With PET-OMat-S+D3(BJ) (machine-learned potential), we obtain for Mg4Te3S (Cm) a cell volume per atom of 29.9 A^3/atom.
Calculations on trigonal Mg₃SSeTe (P3m1) (under 2 GPa pressure) with PET-MAD-S 1.6+D3(BJ) (machine-learned potential) yield a cell volume per atom of 25.8 A^3/atom.
With GFN1-xTB (tight binding), we obtain for monoclinic Ti₄MoN₅ (C2/m) (-3% isotropic strain within the (001) plane) a cell volume per atom of 9.1 A^3/atom.
Calculations on L11 CoPt (under 12 GPa pressure) with DFT (PBE) yield a cell volume per atom of 13.0 A^3/atom. Experiment gives CoPt (P4/mmm) at ambient pressure a volume of 13.34 Å³/atom (diffraction).
With r2SCAN meta-GGA, we obtain for trigonal ScInAlN₃ (P3m1) a cell volume per atom of 10.8 A^3/atom.
Calculations on rhombohedral Au₂I₃ (R-3c) with DFT (PBE) yield a cell volume per atom of 33.4 A^3/atom.
With DFT (PBEsol), we obtain for monoclinic PdNi₃Ge₂Si₂ (Pm) a cell volume per atom of 13.2 A^3/atom.
With PET-OMAD-S+D3(BJ) (machine-learned potential), we obtain for monoclinic ordered Mg₀.₁₂₅Zn₀.₈₇₅O (Pm) a cell volume per atom of 11.6 A^3/atom.
Calculations on tetragonal KAlNb₂O₆ (I-42m) with DFT (PBEsol) yield a cell volume per atom of 11.6 A^3/atom.
With PBE+rVV10L, we obtain for tetragonal Li₂MnCoP₂ (P-4m2) (-0.5% isotropic strain within the (001) plane) a cell volume per atom of 13.2 A^3/atom.
With SevenNet-l3i5 (machine-learned potential), we obtain for Pb2ZrHfO6 (P4mm) a cell volume per atom of 14.9 A^3/atom.
With MACE-MPA-0 (machine-learned potential), we obtain for monoclinic PdRuSi₂ (P2₁/m) (-1% isotropic strain within the (001) plane) a cell volume per atom of 14.0 A^3/atom.
Calculations on tetragonal ordered Zr₀.₅Ti₀.₅O₂ (I-4m2) with PET-OMAD-S (machine-learned potential) yield a cell volume per atom of 12.7 A^3/atom.
With DFT (PBE), we obtain for tetragonal tantalum pentoxide (I4/mmm) (under 10 GPa pressure) a cell volume per atom of 17.6 A^3/atom. As measured, Ta2O5 (Pmmm) at ambient pressure has a volume of 12.73 Å³/atom (diffraction).
With DFT (PBEsol), we obtain for orthorhombic RuCoPtSi₆ (Imm2) a cell volume per atom of 14.2 A^3/atom.
Calculations on tetragonal ordered PtGe₀.₅Si₀.₅ (P4/mmm) (under 8 GPa pressure) with revTPSS yield a cell volume per atom of 14.3 A^3/atom.
With PET-OMAD-S (machine-learned potential), we obtain for hexagonal close-packed zinc (under 2 GPa pressure) a cell volume per atom of 13.8 A^3/atom. Experimentally, Zn (P63/mmc) at ambient pressure has a volume of 15.21 Å³/atom (diffraction).
Calculations on NiFe (C2/m) with SevenNet-l3i5 (machine-learned potential) yield a cell volume per atom of 11.5 A^3/atom. In the lab, NiFe (P4/mmm) shows a volume of 11.49 Å³/atom (diffraction).
Calculations on monoclinic Mg₂CuGeO₄ (Cm) with DFT-LDA yield a cell volume per atom of 10.0 A^3/atom.
With DFT (PBEsol), we obtain for C40 tantalum disilicide a cell volume per atom of 14.3 A^3/atom. As measured, it has a volume of 14.47 Å³/atom (diffraction).
Calculations on spinel magnesium gallate (Fd-3m) (-1% isotropic strain within the (001) plane) with DFT (PBEsol) yield a cell volume per atom of 10.4 A^3/atom.
With DFT (PBEsol), we obtain for monoclinic CoMoGe₂ (P2₁) a cell volume per atom of 13.7 A^3/atom.
With PET-OMat-S (machine-learned potential), we obtain for cubic tin ditelluride (Fd-3m) a cell volume per atom of 33.2 A^3/atom.
Calculations on trigonal ordered Sn₁.₅Si₀.₅C (P3m1) (under 0.5 GPa pressure) with DFT (PBEsol) yield a cell volume per atom of 18.2 A^3/atom.